Computed values

SevenNet-l3i5 (machine-learned potential) predicts that LiLaTa₂O₆ in P4/mmm, #123 has a volume of 13.1 A^3/atom.

LDA predicts that tetradymite-type Sb₂SeTe₂ in R-3m, #166 has a ΔEf of -0.20 eV/atom.

SCAN predicts that VFeS₂F₂ in Pmm2, #25 (at 8 GPa) has a maximum spin magnetic moment on a single atom of 1.949 μB.

CHGNet 0.3.0 (machine-learned potential) predicts that rhombohedral Al₄C₃ in R-3m, #166 (+3% biaxial strain in the (0001) plane, other dimensions held) (remark: without LO-TO splitting) has a highest phonon wavenumber at q = 0 (without LO–TO splitting) of 679 cm-1. As measured, unstrained Al4C3 (R-3m) has a highest zone-centre phonon of 864.4 cm⁻¹ (powder, Raman).

r²SCAN+rVV10+SOC gives CsAsF6 in R-3 (on the lattice of RbAsF6) an average electron effective mass of 0.87 m_0.

PBEsol gives Sn₂CGe in P-4m2, #115 (remark: without LO-TO splitting) a highest phonon wavenumber at q = 0 (without LO–TO splitting) of 474 cm-1.

PBEsol predicts that CuTaS₃ in Pnma, #62 has a maximum first-shell bond length around sulfur of 2.675 Å.

PBE gives GaSc₃O₆ in R-3, #148 a B0 of 141 GPa.

MACE-MPA-0 (machine-learned potential) gives Zn2ZrTiO6 in R-3 (R-3 order with 0% unlike pairs) a volume of 11.4 A^3/atom.

PBE+U gives Rb₂Ni₆O₇ in Pnnm, #58 a volume of 13.0 A^3/atom.

PET-OMat-S (machine-learned potential) gives CaMnBi₂ in P4/nmm, #129 (-2% biaxial strain in the (110) plane) a strain energy Es of 5.095 meV/atom and a mean biaxial stress (tension positive) of -1.484 GPa.

PBE predicts that WSi₂ in P6/mmm, #191 (remark: doubtful: it includes the strain energy of another functional's geometry) has a total energy with respect to the MoSi₂ structure type of 685.1 meV/atom.

PBE gives KScZr₂O₆ in P4/mmm, #123 a volume of 13.8 A^3/atom.

PBEsol0 gives SnSi7 in Amm2 (-2% biaxial strain in the (001) plane) a calculated VBM–CBM gap of 1.20 eV.

HSE06@PBE predicts that K₂SbNbO₆ in P4/mmm, #123 has a calculated VBM–CBM gap of 2.23 eV.

SCAN predicts that TlH2F in P4/mmm (on the lattice of InH2F) has a mean density of states in a window of roughly ±0.2 eV centred on EF of 0.080 states/eV per atom.

PBEsol gives Sr2ZrTiO6 in Fm-3m a volume of 12.9 A^3/atom.

MACE-MPA-0 (machine-learned potential) gives CuSe in Pmmn, #59 (remark: doubtful: it includes the strain energy of another functional's geometry) a ΔEf of -0.04 eV/atom. Experiment gives CuSe (P63/mmc) a formation enthalpy of -41 kJ/mol (298 K, thermochemical tables).

PBE predicts that HfO₂ in Pca2₁, #29 (-1.5% biaxial strain in the (001) plane) has an average electron effective mass of 2.16 m_0.

r2SCAN predicts that NbNiSi in F-43m, #216 has a B0 of 189 GPa.

Stillinger-Weber (force field) gives ZnTe in F-43m (at 1 GPa) a volume of 27.9 A^3/atom. Experiment gives ZnTe (F-43m) at ambient pressure a volume of 28.22 Å³/atom (diffraction).

PBEsol gives B20 MnSi (-1.2% uniaxial strain along [110]) a volume of 11.1 A^3/atom. Experiment gives unstrained MnSi (P213) a volume of 11.84 Å³/atom (diffraction).

SCAN gives ordered Ta₀.₅Nb₀.₅N in P3m1, #156 a mean density of states in a window of roughly ±0.2 eV centred on EF of 0.230 states/eV per atom and a ⟨vF⟩ of 3.455 10⁵ m/s.

PBE gives fluorite-type PtSn₂ a volume of 23.9 A^3/atom. As measured, PtSn2 (Fm-3m) has a volume of 22.25 Å³/atom (diffraction).